Computed values

GGA-PBEsol run on NaMgSb in P4/nmm finished: volume per atom = 27.0 A^3/atom [expt.: volume 27.57 Å³/atom (diffraction)]
GGA-PBE run on β-germanium nitride in P6₃/m finished: volume per atom = 12.7 A^3/atom
GGA-PBEsol run on Mn₂SeTe in P4̄m2 (remark: not the ground state) finished: volume per atom = 27.2 A^3/atom
PET-OMAD-S (machine-learned potential) run on SnSi4Ge5 in I-4m2 finished: volume per atom = 22.5 A^3/atom